rhombohedral InAlPAs (space group R3m, rhombohedral) was studied in DFT-LDA, where its computed Eg equals 0.7 eV.
Within rev-vdW-DF2, trigonal TaMo3S4Se4 (space group P3m1, trigonal) (remark: doubtful: the average over energy may be far from the value at the Fermi level itself, and can even change the other way) is found to have an average DOS within approximately ±0.4 eV of the Fermi level of 0.212 states/eV per atom.
Within GFN1-xTB (tight binding), neutral Se on the S site (SeS) in 2H-MoSSe (under +1.5% of biaxial strain in the (0001) plane, 24-atom cell) is found to have a computed largest spacing between adjacent energy levels near the Fermi level of 1.170 eV and a computed highest occupied to lowest unoccupied eigenvalue gap of 1.170 eV. Experiment gives MoSSe (P3m1) a band gap of 1.96 eV (film, 1 layer, 13 K, scanning tunnelling spectroscopy).
P at the As position (PAs) (site 3 of 5) in trigonal Ga3Al3As5Sb (space group P3m1, trigonal) (1 in 15) was studied in GGA-PBEsol, where its computed highest occupied to lowest unoccupied eigenvalue gap equals 0.000 eV.
Within HSE06@PBE, a (001)-oriented scheelite-type ZrGeO4 surface (5.3 Å film) is found to have a computed minimum vertical band gap of 5.812 eV.
Within GGA-PBEsol, a (111) film of Ni (about 10 Å thick, with Au for the outermost Ni) is found to have an average DOS within approximately ±0.2 eV of the Fermi level of 1.206 states/eV per atom, a degree of spin polarisation around EF of -72.98 % and a maximum site-projected spin moment of 0.743 μB.
Within DFT-LDA, a (001)-oriented orthorhombic HfGe2 surface (space group Cmcm, orthorhombic) (9.3 Å film) is found to have an E_surf of 1.5 J/m².
Within GGA-PBE, the (11-20) surface of gamma-MoC (space group P-6m2) (7.2 Å film) (remark: doubtful: it includes the strain energy of another functional's geometry) is found to have an E_surf of 3.3 J/m².